Formula & Symmetry & Case & Functional & Mean atomic volume [Å3/atom] & expt. \\
\hline
C1 Ga2 S1 & P3m1 & (10-10) in-plane biaxial strain of +2.4% & PET-MAD-S 1.6 (machine-learned potential) & 16.6 & - \\
TaSnS4 & P-6m2 & - & PBE+D3(BJ) & 20.3 & - \\
Co1 Cu1 P2 Y1 & I-4m2 & -4.5% [001] uniaxial strain & LDA & 13.4 & - \\
Hf1 N3 P1 & Amm2 & - & vdW-DF-cx & 14.4 & - \\
Au2 Ge7 Ni4 & C2/m & - & PBE & 16.1 & - \\
In1 Nb1 S2 & P-6m2 & - & PBEsol & 20.1 & - \\
Al1 Ga2 O6 Sc1 & R3 & - & PBEsol & 9.9 & - \\
C1 Li1 & Immm & (100) in-plane biaxial strain of -0.75% & PBEsol & 11.2 & unstrained C1 Li1 (Immm): volume 11.99 Å³/atom (diffraction) \\
Au2 O4 Pb1 Sn1 & P-3m1 & pressure: 2.5 GPa & PBE & 17.1 & - \\
Rb1 S1 Se1 Ti1 & Pmm2 & - & PBE & 32.3 & - \\
zirconium titanate (ZrTiO$_{4}$) & P-4m2 & pressure: 4 GPa & rigid-ion Morse (force field) & 10.9 & - \\
O8 Ti1 Zr3 & Pmm2 & - & MACE-MPA-0 (machine-learned potential) & 11.5 & - \\
ScB5N6 & P3m1 & - & r²SCAN+D3(BJ)-ATM+SOC & 10.6 & - \\
Al1 Mg1 & R-3m & - & PBE & 19.5 & - \\
TbWFe11 & Imm2 & - & PBE & 13.0 & - \\
Ge1 Si1 Ta1 Ti1 & Pmmm & (001) in-plane biaxial strain of +2% & MACE-MPA-0 (machine-learned potential) & 16.2 & - \\
Mg1 Mn1 Se2 & P-4m2 & - & PBE & 25.8 & - \\
Mn1 Ni6 Pt1 & Fm-3m & +0.75% [001] uniaxial strain & PET-OMat-S (machine-learned potential) & 11.8 & - \\
Cu1 Mg1 O2 & P-6m2 & (0001) in-plane biaxial strain of +2% & LDA & 10.8 & - \\
Se1 Te1 Zn2 & R3m & - & LDA & 25.0 & - \\
La5AlO9 & P3m1 & - & AM05 & 15.1 & - \\
Ag1 Pt1 Ta3 W3 & Pmmm & - & r²SCAN & 16.6 & - \\
Cl4 Mg1 Zn1 & P2/m & - & SevenNet-0+D3(BJ) (machine-learned potential) & 22.0 & - \\
AgIn & C2/m & - & r²SCAN & 21.0 & - \\
Hf5 N5 O2 & C2/m & - & SevenNet-0 (machine-learned potential) & 11.7 & - \\
Hf4 S2 Se8 Zr1 & P-3m1 & pressure: 6 GPa & PET-MAD-S 1.6+D3(BJ) (machine-learned potential) & 21.7 & - \\
C6 Si5 Sn1 & P3m1 & (0001) in-plane biaxial strain of -2.4% & PBE & 10.9 & - \\
B1 In2 Sb3 & P-3m1 & (11-20) in-plane biaxial strain of -2% & PET-OMAD-S (machine-learned potential) & 22.8 & - \\
Ga2 Mo1 Sc1 & Pmm2 & (001) in-plane biaxial strain of +1% & PBE & 17.6 & - \\
ZrTi7N4 & Cm & -2% biaxial strain in the (001) plane & PET-OMat-S (machine-learned potential) & 12.7 & - \\
ZrTiSi2 & P21/m & -1% biaxial strain in the (100) plane & PBE & 16.2 & - \\
S3 Se5 Sn4 & Cm & - & PET-OMat-S+D3(BJ) (machine-learned potential) & 25.0 & - \\